crystal  symmetry  method  remark  bulk modulus [GPa]  experimental value
Rh7 V1  Fm-3m, No. 225  GGA-PBEsol  -  292  -
LaRhNiGa2  I-4m2  HSE06 hybrid DFT  -  103  -
Cd1 Cl2 H2 O2 Pb1  P3m1, No. 156  WC  -  53  -
Hg1 Mg1 Se3 Te1 Zn2  Cm, No. 8  GGA-PBEsol  -  52  -
Al2 As2 Ga1 Sb1  P3m1, No. 156  HSE06 hybrid DFT  -  66  -
Ga1 In1 S1 Se1  P6_3mc, No. 186  rVV10  -  30  -
Sc7 Sn4 Zr1  I-42m, No. 121  PET-OMat-S (machine-learned potential)  -  67  -
Cd1 Li2 O4 Ti1  I-4, No. 82  GGA-PBEsol  -  75  -
B1 C1 Ti2  Amm2, No. 38  PET-MAD-S 1.6 (machine-learned potential)  -  211  -
Cs1 F6 Fe1  R-3m, No. 166  MACE-MPA-0 (machine-learned potential)  doubtful: it relaxed to a cell whose proportions differ from the given one's by over 8%  18  -
ordered Mg0.25Zn0.75O  P-43m, No. 215  GGA-PBEsol  -  139  -
magnesium gallium selenide  I-42m, No. 121  GGA-PBEsol  -  39  -
Cs4Br3I  Cmmm  GGA-PBEsol  -  12  -
Au1 Hf1 Ta1  P4/nmm, No. 129  GGA-PBEsol  -  171  -
Cu1 Hf1 Pt1 Zn1  F-43m, No. 216  HSE06 hybrid DFT  -  158  -
Cr1 Ta2  P4/nmm, No. 129  GGA-PBEsol  -  218  -
Sr2CaSbBr3  P4/mmm  PBEsol+D3  -  32  -
Au1 Ba1 Ge2 Sn1  I4mm, No. 107  SevenNet-l3i5 (machine-learned potential)  -  55  -
Al4 Ga1 N3 O3  Pmm2, No. 25  HSE06 hybrid DFT  -  133  -
Ga3 Mg2 Si1 Y6  I4mm, No. 107  GGA-PBEsol  -  61  -
Mg2 Pt1 Si1 Sr1  I4mm, No. 107  PET-OMAD-S (machine-learned potential)  -  61  -
Ga2 S1 Te2  Cc, No. 9  GGA-PBEsol  -  24  -
Zr2Cu4SiGe3  Amm2  GGA-PBEsol  doubtful: it relaxed to a cell whose proportions differ from the given one's by over 8%  143  -
ordered Mg0.2Zn0.8S  I-4, No. 82  DFT-LDA  -  86  -
Cu5 La1  F-43m, No. 216  GGA-PBEsol  -  114  -
Al1 Co4 Ti3  Im-3m, No. 229  PET-OMat-S (machine-learned potential)  -  162  -
Ge1 Mg2 O6 Sn1  R3, No. 146  MACE-MPA-0 (machine-learned potential)  -  150  -
Nb3Mo  Cmcm  GGA-PBEsol  -  206  Nb0.75Mo0.25 (alloy, Im-3m): bulk modulus = 188.8 GPa (298 K, ultrasonic pulse superposition)
SrZrP2O8  C2/m  HSE06 hybrid DFT  -  65  -
Ba3 La1  P-6m2, No. 187  SevenNet-0 (machine-learned potential)  -  10  -
TiCo4Cu3  I4/mmm  PET-OMat-S (machine-learned potential)  -  163  -
Ta2Ti2MoP5  P-6m2  PET-OMat-S (machine-learned potential)  -  165  -